DFT results

r2SCAN gives Mo10Na6O33 (P-1, triclinic) an average volume per atom of 14 Å³ per atom. In experiments on Mo10Na6O33 (P-1), the volume is 13.54 Å³/atom (diffraction). r2SCAN predicts that the Pt3Pd2 (102) surface (I4/mmm, tetragonal) has a WF of 5.1 eV. r2SCAN predicts that SnTiSb (Fddd, orthorhombic) has a formation energy of -0.3 eV per atom. PET-OMat, by classical dynamics predicts that FeLaSi (P4/nmm, tetragonal) (element: Fe, temperature: 1200, vacancies: 2) (remark: an upper limit) has a log10 of the Fe tracer diffusion coefficient (or its upper bound) at 1200 K with 2% Fe vacancies, from MD with a universal interatomic potential of -8.23 cm²/s. r2SCAN gives Pd6Ca5Ge6 (Im-3m, cubic) a formation energy of -0.8 eV per atom. r2SCAN gives a neutral O vacancy in Sm3GaO6 (Cmc21) (remark: 4f moments left out) a change in net spin moment caused by a single vacancy of 0.00 Bohr magnetons. r2SCAN predicts that V3CSe (Cmcm) has a bulk modulus B of 103 GPa. HSE06 predicts that Mg2SeS (P-4m2, tetragonal) has a calculated direct band gap of 3.81 eV, a calculated band gap in the presence of spin-orbit coupling of 3.70 eV, a density of 2.71 g/cm3 and an energy relative to competing phases of 22 meV atom⁻¹. r2SCAN gives NbSc2N (Immm, orthorhombic) an average volume per atom of 17 Å³ per atom. TASK predicts that S8O (cyclooctasulfur monoxide) (Pca21, orthorhombic) has a calculated smallest vertical gap minus fundamental gap at the TASK level of 0.08 eV. r2SCAN gives Al10Ge2O19 (Pm) a density of 3.37 g/cm3, an energy relative to competing phases of 76 meV atom⁻¹ and an atomisation energy per atom of 6.10 eV per atom. HSE06 gives Cs2SiB4O9 (C2, monoclinic) a calculated Eg of 6.4 eV.